Q: What does DFT-PBE give for a two-dimensional (2D) nanosheet of InCl3 (at the lattice parameters of InBr3)?
A: The ionization potential (IP) is 8.3 eV.

Task: estimate the DFT-PBEsol result for PdSeS in P21/c.
Answer: unit cell dimension a 5.676 Å, crystallographic density D_x 5.989 g/cc, mean NN distance 2.277 Å, interaxial angle β in the conventional cell 90.60 degrees, min. S–1NN distance 2.114 Å and d_max from S to its first coordination shell 2.340 Å

Q: What does DFT-PBEsol give for GeCS4 in I-4 (remark: without LO-TO splitting)?
A: The ω_max(Γ) is 695 cm-1.

Task: estimate the EAM (force field) result for PdAu3 in I4/mmm (+1.5% uniaxial strain along [001], other dimensions held).
Answer: E(ε) − E(0) 2.141 meV per atom and uniaxial tensile stress (negative in compression) 2.741 GPa

Task: estimate the WC result for AlMg in R-3m.
Answer: V/N 19 Å³ per atom

Q: What does DFT-PBE give for Fe3Co3LiGe4 in R3m (+1% (11-20) biaxial strain)?
A: The net magnetic moment μ is 0.5 μB/atom.

Task: estimate the DFT-r2SCAN result for TaNb5C6 in P-6 (-2% biaxial strain in the (0001) plane) (remark: doubtful: the cell's symmetry or starting geometry may have kept it from a lower structure).
Answer: mean NN distance 2.156 Å, min. Nb–1NN distance 2.140 Å and d_max from Nb to its first coordination shell 2.192 Å

Task: estimate the SCAN result for B2 HfRu in Pm-3m.
Answer: V/N 16 Å³ per atom
In the lab, it shows a volume of 16.77 Å³/atom (diffraction).